Computed values

formula  space group  method  cell volume per atom [Å³ per atom]  experiment
Cu  -  DFT (r2SCAN)  11  volume 11.79 Å³/atom (293 K, diffraction)
layered LiRhO₂  #166  PET-OMat-S (machine-learned potential)  10  -